Simulation summary

r2SCAN meta-GGA gives TiSi₂C₃ (I4̄m2) (-0.75% uniaxial strain along [001]) a V/N of 11 Å³ per atom.
DFT (PBEsol) predicts that K2InH5 (P4/mmm) has a V/N of 17 Å³ per atom.
TM predicts that ordered YSc₀.₅In₀.₅N₂ (Cmmm) (-2.4% biaxial strain in the (001) plane) has a V/N of 13 Å³ per atom.
r2SCAN meta-GGA gives Cu₂ZnGeSe₃Te (Cm) a V/N of 23 Å³ per atom.
HSE06 hybrid DFT predicts that AgCu₂I₄ (P4̄2m) (-1.2% biaxial strain in the (001) plane) has a V/N of 33 Å³ per atom.
r2SCAN meta-GGA predicts that ordered YSb₀.₇₅As₀.₂₅ (Pm3̄m) has a V/N of 29 Å³ per atom.
DFT-LDA gives ordered In₀.₅Al₀.₅P₀.₂₅Sb₀.₇₅ (Pmm2) a V/N of 29 Å³ per atom.
PET-MAD-S 1.6 (machine-learned potential) predicts that Zr₄CN₃ (R3̄m) (at 6 GPa) has a V/N of 12 Å³ per atom.
Experiment gives PbWO4 (I41/a) a volume of 15.04 Å³/atom (290 K, diffraction). r2SCAN meta-GGA predicts that scheelite-type PWO (I4₁/a) (started as C2/c) has a V/N of 15 Å³ per atom.
r2SCAN meta-GGA predicts that RhCuTe₄ (P2/m) (+0.8% uniaxial strain along [100]) has a V/N of 26 Å³ per atom.
PET-OMat-S (machine-learned potential) gives Rh₃Co (Pm3̄m) a V/N of 13 Å³ per atom.
LDA+U gives MgNbVO₂F₈ (Cm) (+3.6% uniaxial strain along [100]) a V/N of 14 Å³ per atom.
SCAN0 predicts that LiNbTe2 (P63/mmc) has a V/N of 22 Å³ per atom.
Measurements on CdCN2 (R-3m) find a volume of 13.10 Å³/atom (diffraction). TM gives cadmium cyanamide (I4̄m2) a V/N of 17 Å³ per atom.
PET-OMat-S (machine-learned potential) predicts that TiCoCuIn (F-43m) has a V/N of 15 Å³ per atom.
r2SCAN+rVV10+SOC gives CuGaTeS (Cc) a V/N of 22 Å³ per atom.